Simulation summary

## ordered Ta₀.₅Nb₀.₅Ru₃ [P4/mmm, tetragonal]
r2SCAN+SOC results
formation energy: -0.2 eV/atom

## SrCdBiF [P4/nmm], +1% uniaxial strain along [110]
HSE results
theoretical band gap: 0.9 eV

## MnP-type VS, applied [001]–[100] shear of +2.25%
HSE results
remark: without LO-TO splitting
highest zone-center phonon frequency: 424 cm-1

## ordered Mg₀.₈Zn₀.₂S₀.₆Se₀.₄ [R3m, rhombohedral], -0.5% (0001) biaxial strain
vdW-DF-cx results
energy relative to the unstrained cell: 0.303 meV/atom
mean in-plane stress, positive in tension: -0.460 GPa

## ordered AlP₀.₅As₀.₅ [Pmc2₁, orthorhombic]
PET-MAD-S 1.6 (machine-learned potential) results
mean lattice thermal conductivity at 300 K: 52.34 W/(m K)
mean lattice thermal conductivity at 300 K with a single isotope of each element: 52.34 W/(m K)

## Cs₄ZnP₂ [R3̄m, rhombohedral], -1.6% (0001) biaxial strain
SevenNet-l3i5+D3(BJ) (machine-learned potential) results
energy relative to the unstrained cell: 1.734 meV/atom
mean in-plane stress, positive in tension: -0.410 GPa

## RuNi2Al3 [P4/mmm]
PET-OMat-S (machine-learned potential) results
lowest optical phonon at the zone centre (negative if imaginary): 128.5 cm⁻¹

## Ba₂BeN₂ [I4/mmm, tetragonal]
HSE results
theoretical band gap: 1.6 eV

## hexagonal ZrO, applied [0001]–[11̄00] shear of +3.6%
BEEF-vdW results
density of states within about 0.2 eV of the Fermi level: 0.043 states/eV per atom
energy relative to the unstrained cell: 6.577 meV/atom
shear stress: 4.431 GPa

## Li2Ta2SeS3 [P3m1]
r2SCAN+rVV10+SOC results
formation energy: -1.4 eV/atom

## InTe [Cm]
DSH results
theoretical band gap: 1.3 eV
observed: InTe (I4/mcm): band gap 0.22 eV (polycrystal, optical absorption)

## Ca₃SeC₃ [P6̄m2, hexagonal], -0.75% [0001] uniaxial strain
SevenNet-l3i5 (machine-learned potential) results
remark: without LO-TO splitting
highest zone-center phonon frequency: 1754 cm-1

## KIBr [C2/m, monoclinic]
BLYP results
remark: doubtful
theoretical band gap: 1.8 eV

## Be₅Pt [F4̄3m, cubic], applied [001]–[110] shear of +2.25%
GGA-PBEsol results
energy relative to the unstrained cell: 2.274 meV/atom
shear stress: 3.705 GPa

## TaRhAl [Imma]
HSE results
lowest optical phonon at the zone centre (negative if imaginary): -46.93 cm⁻¹

## CdHg₅S₂Se₄ [P1, triclinic], +0.5% (001) biaxial strain
Stillinger-Weber (force field) results
energy relative to the unstrained cell: 0.399 meV/atom
mean in-plane stress, positive in tension: 0.465 GPa

## ilmenite-type NaNbO₃, (0001) in-plane biaxial strain of +2%, no out-of-plane cell relaxation
HSE results
theoretical band gap: 5.5 eV
observed: unstrained NaNbO3 (Pbcm): band gap 3.48 eV

## CsZn₄BiAs₂ [P4/mmm, tetragonal], +2% [001] uniaxial strain
GGA-PBEsol results
lowest optical phonon at the zone centre (negative if imaginary): -33.06 cm⁻¹

## Sn₃Ge₂Pb [I4̄m2, tetragonal]
rev-vdW-DF2 results
formation energy: 0.1 eV/atom

## Rb₃CuI₂ [Immm, orthorhombic], (001) in-plane biaxial strain of +1.5%, no out-of-plane cell relaxation
SG4 results
remark: without LO-TO splitting
highest zone-center phonon frequency: 71 cm-1

## Ga3AlAs3Sb [Amm2]
MACE-MPA-0 (machine-learned potential) results
shear modulus (Hill average): 28.78 GPa
Young's modulus (Hill average): 74.17 GPa
Poisson's ratio (Hill average): 0.289
Vickers hardness (empirical estimate): 4.346 GPa
longitudinal speed of sound in a polycrystal: 4.473 km/s
transverse speed of sound in a polycrystal: 2.439 km/s

## AlW₃ [P4/mmm, tetragonal]
r²SCAN results
density of states within about 0.2 eV of the Fermi level: 0.740 states/eV per atom
mean Fermi velocity: 4.982 10⁵ m/s

## ordered Sr₂MgSb₀.₅As₁.₅ [Cm, monoclinic]
GGA-PBEsol results
remark: doubtful
mean electron effective mass: 0.31 m_e

## YNb₂Ge₂ [I4/mmm, tetragonal], using the YV₂Ge₂ cell parameters
WC results
density of states within about 0.2 eV of the Fermi level: 0.306 states/eV per atom